Cu3SSe3Ta(02-21) surface (No. 160) by r²SCAN (remark: may be polar) -> surface energy 0.70 J/m²
O8SeTe3 (No. 2) by r²SCAN+D4 -> formation energy -1.02 eV per atom
Al2Mn3Th (No. 65) by r²SCAN -> largest atomic moment 3.51 μB, magnetisation 0.37 T, size of the spin polarisation at Fermi level 7 %, lead of parallel spins over the best other order -105 meV per magnetic atom
Sr2RhTaO6 (I4/m) by r²SCANh -> theoretical least direct gap 2.61 eV, theoretical band gap with spin-orbit coupling 2.56 eV, density 7.42 g/cm³, energy above competing phases -38 meV/atom
black P (Cmce) by r²SCAN+rVV10 -> density 2.61 g/cm³, energy above competing phases 0 meV/atom, cohesive energy 3.55 eV/atom [lab value: density = 2.699 g/cm³ (black, orthorhombic), cohesive energy = 3.43 eV per atom (black phosphorus)]
Au5La2Sn3 (No. 115) by r²SCAN -> formation energy -0.65 eV per atom
Cu16PbS32Si8Zn7 (No. 8) by r²SCANh -> theoretical band gap 2.51 eV
Co8Pt (I4/mmm) by r²SCAN+rVV10 -> volume 11.3 Å³ per atom
CrMn3Se6 (No. 148) by r²SCAN, with faces that a learned potential relaxed and DFT didn't -> formation energy of a 5 nm particle, from slabs that a learned potential relaxed and DFT didn't -0.663 eV per atom
BNiTa4(100) surface (No. 124), non-spin-polarized by r²SCAN -> work function 4.07 eV
NiAs-type PtSn (P63/mmc) by GGA-PBEsol -> volume 20.0 Å³ per atom [lab value: volume = 19.81 Å³/atom (diffraction)]
hexagonal InO3Y(21-30) surface (No. 185) by r²SCAN -> surface energy 1.18 J/m²
Br6MgRb4 (No. 167) by TDDFT on the F centre (PBE0, in an embedded cluster) -> mean energy of the F centre's absorption band by TDDFT 2.43 eV, photon energy of the lowest part of the F centre's band by TDDFT 2.07 eV, splitting of the F centre's band by TDDFT 0.66 eV
chalcopyrite-type GeP2Zn(102) surface by the study of adsorption in HSE06 (starting from r²SCAN+rVV10's structures) -> adsorption energy of H by HSE06 -0.71 eV
LiMgGaF6 (P42nm), gap: HSE06, wavelength: 589, thickness: 500 by r²SCAN+rVV10 with independent particles and HSE06's gap, at long wavelengths -> long-wave refractive index by independent particles 1.42, long-wave birefringence by independent particles 0.018
O8SnTi3 (No. 10) by HSE -> theoretical least direct gap 3.44 eV, theoretical band gap with spin-orbit coupling 3.44 eV
Al2GeMgN4(210) surface (No. 31) by r²SCAN -> surface energy 2.15 J/m²
Ti2SnO6 (P-31m), (10-11) surface by r²SCAN -> surface energy 0.95 J/m²
NiSc3 (No. 62) by r²SCAN -> net magnetic moment 0.00 μB per atom
Pt2Si3 (No. 194), Rh at infinite dilution by r²SCAN -> heat of solution of Rh on Pt's site -1.57 eV, heat of solution of Rh on Pt's site at saturation 0.47 eV, change of volume by one atom of Rh on Pt's site -2.5 Å³, binding energy of Rh on Pt's site with a vacancy -0.19 eV
AgInTe3Zn(010) surface (No. 8) by HSE06, as a correction to r²SCAN+rVV10 -> ionisation energy by HSE06 at the most stable face 5.16 eV, electron affinity by HSE06 4.02 eV
scheelite-type CaMoO4 by HSE -> theoretical least direct gap 4.89 eV, theoretical band gap with spin-orbit coupling 4.88 eV [lab value: band gap = 3.79 eV (tetragonal scheelite, powder, UV-vis diffuse reflectance)]
cubic O3SrTi(110) surface (No. 221) by r²SCAN (remark: may be polar) -> surface energy 3.70 J/m²
GeSiTe3 (P-31m) by r²SCAN+rVV10 -> formation energy -0.06 eV per atom
CuHg3Se4 (No. 121) by r²SCAN+rVV10 -> shear modulus 13 GPa, Young's modulus 36 GPa
Cd23Hg8ReTe32 (No. 111) by r²SCAN+rVV10 -> bulk modulus 43 GPa
O2SSc2 (No. 194) by r²SCAN+D4 -> bulk modulus 154 GPa
HfTiRh2 (P4/mmm) by r²SCAN -> volume 15.9 Å³ per atom
La6GaSi2 (P-62m) by r²SCAN+rVV10 -> density 6.14 g/cm³, energy above competing phases 8 meV/atom, cohesive energy 4.80 eV/atom, states at Fermi level 0.71 per eV per atom
Al7BiCu16In8S16Se16 (No. 1) by r²SCANh -> density 4.92 g/cm³, energy above competing phases 50 meV/atom
zircon-type O4PrV by r²SCAN -> bulk modulus 124 GPa
Mg2CdS3 (Fdd2) by r²SCAN, averaged at 300 K, over all directions -> mean hole mass 1.55 mₑ